We ran r2SCAN meta-GGA on ZrPtGe (Pnma) and found that its E_form is -1.08 eV per atom.

We ran r²SCAN+rVV10 on In2GaAlS6 (C2/c) and found that its E_form is -0.92 eV per atom.

We ran r²SCAN+D3(BJ) on a 2D sheet of W2Se3Te (P2/m) (1L) and found that its E_form is -0.38 eV per atom.

When ThCuAsO (P4/nmm) is calculated with HSE06 hybrid DFT (remark: doubtful: it includes the strain energy of another functional's geometry), the E_form is -2.11 eV per atom.

When Mg3Ag4Al (I4/mmm) is calculated with HSE06 hybrid DFT, the E_form is -0.21 eV per atom.

When RbAuTe (P6_3/mmc) is calculated with HSE06 hybrid DFT (remark: doubtful: it includes the strain energy of another functional's geometry), the E_form is -0.74 eV per atom.

We ran DFT (PBEsol) on Cs2OsO2F4 (C2/m) and found that its E_form is -2.08 eV per atom.

When a 2D sheet of NaTaBr6 (C2/m) (1L) is calculated with r2SCAN meta-GGA (remark: doubtful: it includes the strain energy of another functional's geometry), the E_form is -1.36 eV per atom.

We ran revTPSS on Ca2ZrSnP2N2 (P2/m) (remark: doubtful: it includes the strain energy of another functional's geometry) and found that its E_form is -0.66 eV per atom.

When TiNbGaC (P-6m2) is calculated with r²SCAN+D3(BJ)-ATM, the E_form is -0.80 eV per atom.

When CsAlSe2 (C2/c) is calculated with DFT-LDA (remark: doubtful: it includes the strain energy of another functional's geometry), the E_form is -1.16 eV per atom.

When IrRh3 (Pm-3m) is calculated with r2SCAN meta-GGA, the E_form is -0.01 eV per atom.

When Ca4HfNb3N8 (R-3m) is calculated with optB86b-vdW (remark: doubtful: it includes the strain energy of another functional's geometry), the E_form is -1.53 eV per atom.

We ran DFT (PBEsol) on Sc4Cu3Ag3 (Amm2) and found that its E_form is -0.25 eV per atom.

When LaY5Sn3N2 (Imm2) is calculated with DFT (PBEsol), the E_form is -1.11 eV per atom.

When SmAu2Si2 (I4/mmm) is calculated with r2SCAN meta-GGA, the E_form is -0.63 eV per atom.

We ran DFT (PBEsol) on delta′-Ti2N and found that its E_form is -1.45 eV per atom. Measurements on Ti2N (P42/mnm) find a formation enthalpy of -397.4 kJ/mol (handbook value quoted as experimental).

When CdHgMg4S4Se2 (Pm) is calculated with DFT-LDA (remark: doubtful: it includes the strain energy of another functional's geometry), the E_form is -1.10 eV per atom.

When Ti4CdCu (Pmmn) is calculated with r2SCAN meta-GGA, the E_form is -0.06 eV per atom.

We ran TM on Cd2Hg8S5Se5 (Cm) (remark: doubtful: it includes the strain energy of another functional's geometry) and found that its E_form is -0.20 eV per atom.

When Sr2PdAl (R3m) is calculated with SG4 (remark: doubtful: it includes the strain energy of another functional's geometry), the E_form is -0.41 eV per atom.

When CaRhP (I4_1md) is calculated with r2SCAN meta-GGA, the E_form is -1.13 eV per atom.

We ran SevenNet-0 (machine-learned potential) on Cd4Al3GaBi4Te4 (R3m) and found that its E_form is -0.21 eV per atom.

We ran DFT-LDA on Sr4NiO6 (R-3c) (remark: doubtful: it includes the strain energy of another functional's geometry) and found that its E_form is -2.57 eV per atom.

We ran MACE-MPA-0 (machine-learned potential) on Cu4Ga3AlO8 (P-3m1) and found that its E_form is -1.64 eV per atom.

When In3Al6BC2 (C2/m) is calculated with DFT-LDA (remark: doubtful: it includes the strain energy of another functional's geometry), the E_form is 0.06 eV per atom.

When Zn2Ge2P3As (C2) is calculated with HSE06 hybrid DFT, the E_form is -0.26 eV per atom.

When a sheet of ScHfTe4 (P2/m) (1 layer) is calculated with vdW-DF-cx (remark: doubtful: it includes the strain energy of another functional's geometry), the E_form is -0.81 eV per atom.

We ran DFT-LDA on V6Ga2CN (C2/m) (remark: doubtful: it includes the strain energy of another functional's geometry) and found that its E_form is -0.72 eV per atom.

We ran DFT-LDA on Ba3Sc2ZrO9 (P-3m1) (remark: doubtful: it includes the strain energy of another functional's geometry) and found that its E_form is -3.37 eV per atom.

We ran MS-PBEl on Ti3Ir3Si2Ge (P-6) (remark: doubtful: it includes the strain energy of another functional's geometry) and found that its E_form is -0.92 eV per atom.

We ran DFT (PBEsol) on Co2PtNiAl2 (P4mm) and found that its E_form is -0.43 eV per atom.